First-principles data

1. Ga2SeS (space group P-6m2): PBE+D3(BJ) (remark: without LO-TO splitting) highest zone-center phonon 341 cm-1 [measured: GaSe0.5S0.5 (alloy, layered hexagonal, P63/mmc): highest zone-centre phonon = 340 cm⁻¹ (Raman spectroscopy)]
2. cubic cuprous nitride, uniaxial strain ∥ [001]: -2.4%: PET-MAD-S 1.6 (machine-learned potential) (remark: without LO-TO splitting) highest zone-center phonon 780 cm-1 [measured: Cu3N (cubic anti-ReO3, Pm-3m): highest zone-centre phonon = 629.1 cm⁻¹ (film, FTIR reflectivity and transmissivity)]
3. gallium(III) nitride: DFT-PBEsol (remark: without LO-TO splitting) highest zone-center phonon 678 cm-1 [measured: highest zone-centre phonon = 692 cm⁻¹ (300 K, inelastic x-ray scattering)]
4. beta-Mg3As2 (space group P-3m1): PW91 (remark: without LO-TO splitting) highest zone-center phonon 291 cm-1
5. MnP-type nickel monosilicide, uniaxial strain ∥ [001]: -1.2%: GFN1-xTB (tight binding) (remark: doubtful: it relaxed to a cell whose proportions differ from the given one's by over 8%; without LO-TO splitting) highest zone-center phonon 289 cm-1 [measured: NiSi (Pnma): highest zone-centre phonon = 398 cm⁻¹ (film, Raman scattering at room temperature)]
6. Cs2CuI6Mn (space group P-3m1): PET-OMat-S (machine-learned potential) (remark: without LO-TO splitting) highest zone-center phonon 143 cm-1
7. ordered AlSb0.25As0.75 (space group P-43m), under biaxial strain of -0.75% in the (001) plane: DFT-r2SCAN (remark: without LO-TO splitting) highest zone-center phonon 396 cm-1
8. AgAlTe2 (space group P-421m): PET-OMat-S (machine-learned potential) (remark: without LO-TO splitting) highest zone-center phonon 279 cm-1